Calculated properties

r2SCAN gives CoNiAu2Sn8 [Fmmm] a D(E) averaged from about 0.4 eV below to about 0.4 eV above EF of 0.449 states/eV per atom.
PBEsol predicts that WTi3O8 [Immm] (-2.4% biaxial strain in the (001) plane) (remark: doubtful: the average over energy may be far from the value at the Fermi level itself, and can even change the other way) has a D(E) averaged from about 0.4 eV below to about 0.4 eV above EF of 0.478 states/eV per atom.
LDA predicts that Au2CuAlTe4 [Aem2] (at 1 GPa) has a D(E) averaged from about 0.4 eV below to about 0.4 eV above EF of 0.518 states/eV per atom.
r2SCAN predicts that trigonal ordered Ta0.5Nb0.5Fe2 [P-3m1, No. 164] has a D(E) averaged from about 0.4 eV below to about 0.4 eV above EF of 0.898 states/eV per atom, a spin polarization around the Fermi energy of 25.53 % and a maximum atom-resolved spin moment of 2.566 μ_B.
r2SCAN predicts that tetragonal Mn8Co10NiPd [I4/mmm, No. 139] has a D(E) averaged from about 0.4 eV below to about 0.4 eV above EF of 0.848 states/eV per atom, a spin polarization around the Fermi energy of 26.44 % and a maximum atom-resolved spin moment of 2.994 μ_B.
vdW-DF-cx gives Sr3MnN3 [P63/m] (spins ferromagnetic) a D(E) averaged from about 0.4 eV below to about 0.4 eV above EF of 0.469 states/eV per atom, a spin polarization around the Fermi energy of 55.20 % and a maximum atom-resolved spin moment of 1.054 μ_B.
revTPSS gives orthorhombic Pd5Sn [Pmmn, No. 59] a D(E) averaged from about 0.4 eV below to about 0.4 eV above EF of 0.763 states/eV per atom.
SG4 predicts that tetragonal Sb8O8Te3S [P4/mmm, No. 123] has a D(E) averaged from about 0.4 eV below to about 0.4 eV above EF of 0.136 states/eV per atom.
PBEsol gives Zr2WTi2C5 [R-3m] a D(E) averaged from about 0.4 eV below to about 0.4 eV above EF of 0.258 states/eV per atom.
PBEsol predicts that cubic MnPtCuAl [F-43m, No. 216] (moments aligned in the same direction) has a D(E) averaged from about 0.4 eV below to about 0.4 eV above EF of 0.460 states/eV per atom, a spin polarization around the Fermi energy of -16.80 % and a maximum atom-resolved spin moment of 3.476 μ_B.
HISS gives cubic TiNb15 [Pm-3m, No. 221] a D(E) averaged from about 0.4 eV below to about 0.4 eV above EF of 1.159 states/eV per atom.
r2SCAN gives monoclinic Ru2Pd8Ga [C2/m, No. 12] a D(E) averaged from about 0.4 eV below to about 0.4 eV above EF of 1.053 states/eV per atom.
r2SCAN predicts that orthorhombic MnRh5Ga6 [Immm, No. 71] (in the MnCo5Ga6 lattice) has a D(E) averaged from about 0.4 eV below to about 0.4 eV above EF of 0.267 states/eV per atom.
optB88-vdW predicts that tetragonal TaW2Mo3 [I4/mmm, No. 139] has a D(E) averaged from about 0.4 eV below to about 0.4 eV above EF of 0.480 states/eV per atom.
HSE06+D3(BJ) gives trigonal ordered NbSe0.75S1.25 [P3m1, No. 156] a D(E) averaged from about 0.4 eV below to about 0.4 eV above EF of 0.449 states/eV per atom.
PBEsol gives orthorhombic InSnBi [Pnma, No. 62] a D(E) averaged from about 0.4 eV below to about 0.4 eV above EF of 0.481 states/eV per atom.
PBEsol gives cubic FeZn6 [Fm-3m, No. 225] (spin-restricted) a D(E) averaged from about 0.4 eV below to about 0.4 eV above EF of 0.449 states/eV per atom and a relative energy vs. the run started from ferromagnetic order of 65.60 meV per Fe atom.
MS1 predicts that Zr4S2Se5Te [P3m1] has a D(E) averaged from about 0.4 eV below to about 0.4 eV above EF of 0.196 states/eV per atom.
r2SCAN+rVV10 predicts that orthorhombic Co6Sn5Al [Cmmm, No. 65] has a D(E) averaged from about 0.4 eV below to about 0.4 eV above EF of 0.237 states/eV per atom, a spin polarization around the Fermi energy of 13.43 % and a maximum atom-resolved spin moment of 1.024 μ_B.
r2SCAN+D3(BJ) predicts that monoclinic SnV2S6 [C2/m, No. 12] (FM) (remark: doubtful: the average over energy may be far from the value at the Fermi level itself, and can even change the other way) has a D(E) averaged from about 0.4 eV below to about 0.4 eV above EF of 0.372 states/eV per atom.
r2SCAN gives Sr3NiBi2O9 [P-3m1] a D(E) averaged from about 0.4 eV below to about 0.4 eV above EF of 0.100 states/eV per atom.
vdW-DF-cx predicts that trigonal BiNb2Te3 [P-3m1, No. 164] has a D(E) averaged from about 0.4 eV below to about 0.4 eV above EF of 0.850 states/eV per atom.
WC predicts that tetragonal Mo3Co4Ni5 [P4/mmm, No. 123] has a D(E) averaged from about 0.4 eV below to about 0.4 eV above EF of 1.303 states/eV per atom.
As measured, MnGe (P213) has an ordered moment of 1.81 μB (for Mn, in a model of a helix of constant moment, at 1.8 K, by neutron diffraction, on a powder). HSE12s predicts that hexagonal manganese monogermanide [P6/mmm, No. 191] (magnetic moments reversed on every other (0001) plane) has a D(E) averaged from about 0.4 eV below to about 0.4 eV above EF of 0.420 states/eV per atom, a maximum atom-resolved spin moment of 4.389 μ_B and an E − EFM (FM-initialized reference) of 128.9 meV per Mn atom.
HSE06 predicts that Ba3Nb2TiO9 [P-3m1] has a D(E) averaged from about 0.4 eV below to about 0.4 eV above EF of 0.199 states/eV per atom.
PBEsol gives SrCaPt6Ga4 [P6/mmm] (remark: doubtful) a D(E) averaged from about 0.4 eV below to about 0.4 eV above EF of 0.244 states/eV per atom.
optB86b-vdW+U predicts that rhombohedral InCuSe [R-3m, No. 166] (remark: doubtful: the k-mesh, or the interpolation on it, may be too coarse) has a D(E) averaged from about 0.4 eV below to about 0.4 eV above EF of 0.295 states/eV per atom.
optB88-vdW gives WMo2CrC4 [Amm2] a D(E) averaged from about 0.4 eV below to about 0.4 eV above EF of 0.269 states/eV per atom.
r2SCAN+D3(BJ)-ATM gives triclinic ordered TiSe1.5Te0.25S0.25 [P1, No. 1] (in the Mo4Se6TeS lattice) a D(E) averaged from about 0.4 eV below to about 0.4 eV above EF of 0.305 states/eV per atom.
r2SCAN gives orthorhombic ordered La2Ni2GeAs0.5P0.5 [Imm2, No. 44] ([010] axis strained uniaxially by +1.6%) a D(E) averaged from about 0.4 eV below to about 0.4 eV above EF of 0.653 states/eV per atom, an E(ε) − E(0) of 1.651 meV atom⁻¹ and a uniaxial stress (tension positive) of 1.694 GPa.
BEEF-vdW predicts that hexagonal Fe3Cu [P63/mmc, No. 194] has a D(E) averaged from about 0.4 eV below to about 0.4 eV above EF of 1.109 states/eV per atom, a spin polarization around the Fermi energy of 0.27 % and a maximum atom-resolved spin moment of 1.869 μ_B.
WC predicts that hexagonal LaRh6Ge4 [P-6m2, No. 187] has a D(E) averaged from about 0.4 eV below to about 0.4 eV above EF of 0.418 states/eV per atom.